DFT results

Task: estimate the DFT (LDA) result for P substituting for O (next to 1 Ga and 3 In) in GaZnInO4 (space group R3m) (1 in 16) (remark: doubtful: it includes the strain energy of another functional's geometry).
Answer: ΔE_sub 7.08 eV

Q: What does PBE+D3(BJ) give for a nanosheet of 2H-SnS2 (thickness of 2 layers)?
A: The direction-averaged hole mass mh (harmonic mean) is 0.451 m0.

Task: estimate the DFT-PBE result for ZrHf3Y4O14 (space group R-3m).
Answer: formation energy per atom -3.56 eV per atom

Q: What does DFT-PBEsol give for PdCuFe2N (space group P4/mmm)?
A: The net spin moment is 1.11 μ_B/atom.

Task: estimate the BLYP result for Cs substituting for Ba in cubic BaF2 (space group Fm-3m) (25% Cs).
Answer: net spin magnetic moment per cell 1 Bohr magnetons and maximum local spin moment 0.119 Bohr magnetons

As measured, bulk SbI3 (R-3) has a band gap of 2.2 eV.
Task: estimate the PBEsol+D3 result for a sheet of rhombohedral SbI3 (space group R-3) (1 layer).
Answer: calculated band gap 2.19 eV

Experimentally, ThS2 (Pnma) has a = 7.263, b = 4.267, c = 8.617 Å (diffraction, on the paper's own axes) and a density of 7.31 g/cm³ (PbCl2 type, pycnometry).
Q: What does DFT-PBEsol give for PbCl2-type ThS2?
A: The cell length a is 7.192 Å, the cell length b is 4.224 Å, the length of lattice vector c is 8.554 Å, the mass density is 7.570 g/cm³, the avg. NN distance rNN is 2.824 Å and the separation of the closest pair of atoms is 2.773 Å.

Task: estimate the PET-OMat-S (machine-learned potential) result for the Va_C[0] defect (site 3 of 3) in 6H-SiC (space group P63mc) (in the carbon-rich limit, using a cell of 48 atoms).
Answer: energy of formation 3.42 eV

Task: estimate the DFT-r2SCAN result for a (010)-oriented orthorhombic NiGe surface (slab thickness = 6.9 Å).
Answer: work function 4.69 eV

Q: What does MACE-MPA-0 (machine-learned potential) give for NaLiSe (space group F-43m)?
A: The average volume per atom is 22.9 Å³/atom.

Q: What does r2SCAN+D3(BJ) give for the (001) surface of W2MoSi6 (space group C222) (13.2 Å film)?
A: The work function is 4.19 eV.

Task: estimate the PET-OMAD-S (machine-learned potential) result for a (010)-oriented SnGeSi4 surface (space group Cm) (film thickness: 4.0 Å, termination: H).
Answer: surface energy referenced to the bulk and molecular H2 0.194 J/m^2

Task: estimate the DFT-PBEsol result for a (11-20)-oriented PbCd surface (space group P-6m2) (slab thickness = 5.1 Å).
Answer: surface energy σ 0.41 J/m^2

Q: What does DFT-PBE give for a (010)-oriented FeTeS surface (space group Pmn21) (slab thickness = 19.4 Å) (remark: doubtful)?
A: The avg. NN distance rNN is 2.317 Å, the slab thickness between the outermost nuclei is 20.55 Å and the separation of the closest pair of atoms is 2.124 Å.

Task: estimate the SevenNet-l3i5 (machine-learned potential) result for Zn2MgO3 (space group Cm).
Answer: formation energy per atom -1.84 eV per atom

Task: estimate the vdW-DF-C09 result for the (11-20) surface of TiNbCN (space group R3m) (7.7 Å film) (remark: doubtful: it includes the strain energy of another functional's geometry).
Answer: surface energy σ 3.51 J/m^2

Task: estimate the PET-OMat-S+D3(BJ) (machine-learned potential) result for the Al_As[0] defect (site 5 of 5) in AlIn5PAs5 (space group P1) (24-atom simulation cell, with respect to the elemental phases).
Answer: energy of formation 2.21 eV

Q: What does PET-OMat-S (machine-learned potential) give for the In_Sn defect in alpha-SnO (1-in-16 replacement) (remark: doubtful: it includes the strain energy of another functional's geometry)?
A: The ΔE_sub is 0.62 eV.

Task: estimate the MACE-MPA-0 (machine-learned potential) result for a (110)-oriented CuPt3 surface (space group Pmmm) (slab thickness = 9.0 Å).
Answer: surface energy σ 1.50 J/m^2

Task: estimate the DFT-PBEsol result for a (010)-oriented ScMgGe2 surface (space group Amm2) (slab thickness = 4.0 Å).
Answer: surface energy σ 1.27 J/m^2

Experiment gives the (110) surface of GaP (F-43m) an ionisation energy of 6.01 eV ((110) face).
Task: estimate the PBE+D3(BJ) result for the (110) surface of zinc-blende GaP (space group F-43m) (7.7 Å film).
Answer: ionization energy 5.33 eV

Q: What does DFT-r2SCAN give for a (11-20)-oriented CuPt-ordered In0.5Ga0.5As surface (space group R3m) (slab thickness = 8.4 Å)?
A: The ionization energy is 5.20 eV.

Task: estimate the DFT (LDA) result for AlBi2ScO6 (space group R3).
Answer: electron effective mass m* 0.56 m0

Q: What does DFT-PBEsol give for a (001) slab of PdHfSi (about 11 Å thick, with nickel in place of the outermost silicon)?
A: The electronic density of states near the Fermi level (within about 0.2 eV) is 0.688 states/eV per atom.